DFT-PBE run on NbZrSrBaO6 (P4mm), +2.4% biaxial strain parallel to (100), zero out-of-plane strain finished: calculated band-gap energy = 0.00 eV
MACE-MPA-0 (machine-learned potential) run on InAl2N3 (P3m1) finished: GH = 87.03 GPa, Hill Young's modulus EH = 224.3 GPa, C11 = 317.3 GPa, C12 = 112.0 GPa, C13 = 89.83 GPa, C33 = 375.8 GPa
DFT-PBEsol run on Al5P3As2 (R3m) finished: effective mass of electrons = 0.32 m_e
PET-MAD-S 1.6 (machine-learned potential) run on Cd3P2 (P-3m1) finished: volume per atom = 21.4 Å³ per atom [measured: Cd3P2 (Pn-3m): volume 22.25 Å³/atom (diffraction)]
DFT-PBEsol run on Al3Ni5 (Cmmm), under biaxial strain of -1% in the (001) plane (remark: doubtful: the k-mesh, or the interpolation on it, may be too coarse) finished: near-Fermi-level density of states (DOS, window half-width ≈ 0.2 eV) = 0.479 states/eV per atom
PET-OMAD-S (machine-learned potential) run on β-tridymite SiO2 (P63/mmc), +1.6% uniaxial strain along [0001] (remark: without LO-TO splitting) finished: ω_max(Γ) = 1220 1/cm [measured: unstrained SiO2 (rutile (stishovite), P42/mnm): highest zone-centre phonon 967 cm⁻¹ (Raman scattering)]
vdW-DF-cx run on NbAlSr4O8 (C2/m) finished: hole effective mass (harmonic mean over directions) = 2.829 m_e
DFT-PBEsol run on MnHfSr2O6 (P4/mmm), under biaxial strain of -2.4% in the (001) plane (remark: not the ground state) finished: volume per atom = 12.0 Å³ per atom
DFT-PBEsol run on Au finished: near-Fermi-level density of states (DOS, window half-width ≈ 0.2 eV) = 0.284 states/eV per atom, average Fermi velocity = 13.36 10⁵ m/s, GH = 23.83 GPa, Hill Young's modulus EH = 68.39 GPa, C11 = 192.5 GPa, C12 = 165.9 GPa [measured: shear modulus 27 GPa (approximate value), Young's modulus 79 GPa (annealed), C11 186 GPa (single crystal, 298 K, adiabatic), C12 166 GPa (single crystal)]
rev-vdW-DF2 run on TiSSe (P-3m1), constrained to the HfSSe lattice finished: calculated band-gap energy = 0.00 eV
PET-OMat-S (machine-learned potential) run on HfTi3CN3 (R3m), under biaxial strain of +1% in the (0001) plane finished: energy difference ΔE with respect to the unstrained lattice = 3.219 meV/atom, mean in-plane normal stress in the tension-positive convention = 4.945 GPa
DFT-PBE run on Ga3BP3Sb (Pmm2) finished: volume per atom = 20.4 Å³ per atom
GFN1-xTB (tight binding) run on TiC (P63/mmc) finished: volume per atom = 11.6 Å³ per atom [measured: TiC (Fm-3m): volume 10.13 Å³/atom (diffraction)]
DFT-PBE run on CuRu (Pm-3m), at p = 12 GPa finished: volume per atom = 12.3 Å³ per atom
DFT-PBEsol run on CuIn2SnO6 (P-6m2) finished: net magnetic moment μ = 0.10 μB per atom
WC run on MnTe (P63/mmc), +2.4% biaxial strain parallel to (0001), zero out-of-plane strain finished: near-Fermi-level density of states (DOS, window half-width ≈ 0.2 eV) = 1.290 states/eV per atom, average Fermi velocity = 2.194 10⁵ m/s, near-EF spin polarization = -37.62 %, largest single-site spin moment (m_max) = 2.370 Bohr magnetons [measured: unstrained MnTe (hexagonal NiAs type, P63/mmc): ordered moment 4.8 μB (for Mn, neutron diffraction)]
DFT (LDA) run on ZnTe finished: volume per atom = 27.0 Å³ per atom [measured: volume 28.22 Å³/atom (diffraction)]
DFT (LDA) run on TiSi3O8 (C2/m), +2.25% biaxial strain parallel to (010), zero out-of-plane strain (remark: doubtful) finished: effective mass of electrons = 2.14 m_e
DFT-r2SCAN run on Sc2CdTe4 (I-4) finished: volume per atom = 37.4 Å³ per atom
revPBE+D3(BJ) run on Li3Cl2Br (P-6m2) finished: E_f = -1.92 eV per atom
GW (G₀W₀@PBE) run on BN (P-6m2) finished: calculated band-gap energy = 5.82 eV [measured: optical gap 6.04 eV (deep-UV cryogenic micro-photoluminescence of the exciton)]
PET-MAD-S 1.6 (machine-learned potential) run on SiC7 (P-43m) finished: Vickers hardness predicted by an empirical model = 53.99 GPa, speed of sound (longitudinal, polycrystalline) = 15.73 km s⁻¹, shear sound speed (polycrystalline) = 10.27 km s⁻¹, θD^el = 1763 K
DFT-r2SCAN run on Al3Ta2C4 (P63/mmc) finished: near-Fermi-level density of states (DOS, window half-width ≈ 0.4 eV) = 0.124 states/eV per atom
optB86b-vdW run on SbTaO4 (Cmmm) finished: effective mass of electrons = 0.46 m_e